compound  symmetry  theory  result  experiment
dhcp La  -  optB88-vdW  shear modulus of a randomly oriented polycrystal 16.6 GPa; Young's modulus of a randomly oriented polycrystal 41.5 GPa; ν (polycrystalline) 0.249; C11 51.8 GPa; C12 20.0 GPa; C13 12.0 GPa  shear modulus = 14.9 GPa (dhcp), Young's modulus = 36.6 GPa (α, dhcp), Poisson's ratio = 0.288 (derived from other measured elastic data)
CsCuS6  P-1  r²SCAN+D4  enthalpy of formation -0.40 eV per atom  -
V2GeC  P63/mmc  r²SCAN+rVV10  incompressibility 202 GPa  bulk modulus = 165 GPa (MAX phase)
cyanospinel C4CdK2N4  -  SCAN  incompressibility 18 GPa  -
L10 RhTi  -  RPBE  net spin moment 0.00 μB/atom  -
β-BFe  Pnma  AM05  incompressibility 321 GPa  bulk modulus = 248 GPa (powder, X-ray diffraction in a diamond anvil cell to 24 GPa)
rhombohedral BiI3  R-3  DFT-PBE  enthalpy of formation -0.48 eV per atom  formation enthalpy = -150 kJ/mol (298 K)
AlCCr2 MAX phase  -  HSE06+D3  net spin moment 0.11 μB/atom  -